Simulation summary

Within PBE, the neutral Ge vacancy in GeSi2O6 (C2, no. 5) (36-atom cell, from the pure elements) (remark: doubtful: it includes the strain energy of another functional's geometry) is found to have a defect formation enthalpy ΔHf of 12.2 eV.
Within PBE, a neutral N vacancy (site 2 of 2) in Hf2ZrCN2 (Imm2) (30-atom cell, from the pure elements) is found to have a defect formation enthalpy ΔHf of 3.3 eV.
Within r2SCAN, Cs3P2Cl9 (P-3m1, no. 164) is found to have a cell volume per atom of 30 Å³/atom.
Within PBEsol, InGa2Sb3 (I-4m2) is found to have an E_form of -0.1 eV/atom.
A Sb dopant on a Mg site in parascandolaite (KMgF3) (1 in 8) was studied in PBEsol, where its length of lattice vector a equals 4.089 Å, its ⟨dNN⟩ (dopant site, 6-fold coordination) equals 2.230 Å and its relative change in volume per atom equals 8.108 %.
hafnium titanium silicide (HfTiSi4) (Amm2, no. 38) was studied in PBEsol, where its length of lattice vector a equals 3.597 Å, its lattice constant b equals 3.583 Å, its c-axis length equals 13.90 Å, its calculated density equals 6.281 g cm⁻³, its average nearest-neighbour interatomic distance equals 2.520 Å and its minimum interatomic distance equals 2.400 Å.
Within PBEsol, the intermetallic TiTaRu2(110) surface (P4/mmm, no. 123) (8.8 Å film) is found to have an E_vac − EF of 4.7 eV.
Within PBE0@PBE, the Al4PAs2Sb(11-20) surface (P3m1, no. 156) (6.1 Å film) is found to have an electron affinity (EA) of 3.9 eV.
Within r²SCAN+D4, In4Se3S (Pm) is found to have a CBM effective mass of 0.14 m_e.
Within rVV10, the neutral H vacancy in brucite (H2MgO2) (45-atom cell) is found to have a theoretical max. energy gap near EF of 3.652 eV and a theoretical HOMO-LUMO gap of 0.526 eV.
Within PW91, titanium copper oxide (Ti4Cu2O) (F-43m, no. 216) (remark: doubtful: it includes the strain energy of another functional's geometry) is found to have an E_form of -0.8 eV/atom.
Within PBEsol, Sn3GeO8 (Immm, no. 71) is found to have a length of lattice vector a of 6.263 Å, a lattice constant b of 6.631 Å and a c-axis length of 6.645 Å.
Ga2GeSiO7 (Cm) was studied in HSE06, where its theoretical E_gap equals 4.8 eV.
A 2D sheet of LuOBiS2 (P4/nmm, no. 129) (1 layer) was studied in PBE+D3(BJ), where its theoretical direct band gap equals 0.849 eV.
cobalt boride (CoB) (Pnma, no. 62) was studied in LDA (remark: doubtful), where its density of states N(E) averaged over approximately EF ± 0.2 eV equals 0.166 states/eV per atom.
the cubic GaAs(110) surface (16.0 Å film) was studied in HSE06@PBE, where its electron affinity (EA) equals 3.8 eV. Experiment gives it an electron affinity of 4.07 eV (single crystal, (110) face, photoelectric threshold minus gap).
Within PBEsol, the (110) face of diamond (C) (6.3 Å film, hydrogen-capped) is found to have an electron affinity (EA) of 1.0 eV.
The (110) surface of Fe2CoNi (P4/mmm) (6.2 Å film) was studied in PBE, where its surface formation energy equals 2.0 J m-2.
The (11-20) face of gallium aluminum nitride (GaAl2N3) (P-3m1, no. 164) (7.3 Å film) was studied in PBEsol+D3, where its ionization energy equals 4.6 eV.
The neutral Cr vacancy in chromium oxide (CrO3) (Ama2, no. 40) (32-atom cell) was studied in rVV10, where its total spin moment per cell equals 0.000 μ_B and its maximum local spin moment equals 0.406 μ_B.
the trigonal Te(0001) surface (15.9 Å film) was studied in PBE, where its surface formation energy equals 0.4 J m-2.
Within PBE, the neutral N vacancy in rock salt InN (32-atom cell) is found to have an average displacement of first-nearest-neighbor atoms away from the defect site of 0.023 Å and a maximum change in position of a host atom of 0.023 Å.
The (001) face of hafnium titanium oxide (HfTiO4) (P2/c, no. 13) (5.1 Å film) was studied in PBE, where its surface formation energy equals 1.0 J m-2.
Within r2SCAN, the (100) face of vanadium niobium oxide (VNbO4) (I-4m2, no. 119) (7.8 Å film) is found to have an ionization energy of 4.9 eV.
cadmium mercury zinc telluride (Cd3HgZn2Te6) (P1, no. 1) was studied in Stillinger-Weber (force field), where its cell volume per atom equals 32 Å³/atom.
the rock salt SrTe(110) surface (9.4 Å film) was studied in PBE, where its electron affinity (EA) equals 2.2 eV. In experiments on SrTe (Fm-3m), the electron affinity is 2.4 eV (temperature dependence of conductivity and thermionic emission).
Within r2SCAN, PbMg5Te2Se4 (Cm, no. 8) is found to have a cell volume per atom of 30 Å³/atom.
Within SevenNet-0 (machine-learned potential), mercury zinc telluride (HgZn5Te6) (Cm, no. 8) is found to have a bulk modulus K of 41 GPa.
The (010) face of chromium tantalum nitride (CrTaN2) (Cm, no. 8) (6.2 Å film) was studied in r2SCAN (remark: not the ground state), where its density of states N(E) averaged over approximately EF ± 0.2 eV equals 0.475 states/eV per atom, its spin polarisation near the Fermi level equals 1.44 % and its maximum local spin moment equals 2.086 μ_B.
Hf3Si3N8 (R3, no. 146) was studied in HSE06@PBE, where its theoretical max. energy gap near EF equals 4.023 eV and its theoretical HOMO-LUMO gap equals 4.023 eV.
A Si dopant on a Sb site (site 1 of 2) in GaAl4As3Sb2 (Cm, no. 8) (1 in 6) was studied in SCAN (remark: doubtful), where its total spin moment per cell equals 0.021 μ_B and its maximum local spin moment equals 0.002 μ_B.
Within PBE+D3(BJ), HfZrS3Se (Pm, no. 6) is found to have an average interlayer distance d of 5.844 Å.